DFT results

Calculations on the (11-20) surface of CdZnSeTe (space group R3m) (6.3 Å film) with PBE yield an ionization energy of 5.33 eV.
Calculations on the (11-20) surface of ScGa3C3 (space group P-6m2) (8.6 Å film) with PBEsol yield an ionization energy of 4.00 eV.
With PBE+D4, we obtain for a thin film exposing the (100) face of InGaAs2 (about 12 Å thick ({11-20} on the underlying hexagonal axes), with N for the outermost As) an ionization energy of 4.92 eV.
When WS2 (R3m) is measured, the ionisation energy is 5.74 eV (film, 1 layer). With LDA, we obtain for a nanosheet of tungstenite (WS2) (space group P6_3/mmc, No. 194) (2 layers) an ionization energy of 5.50 eV.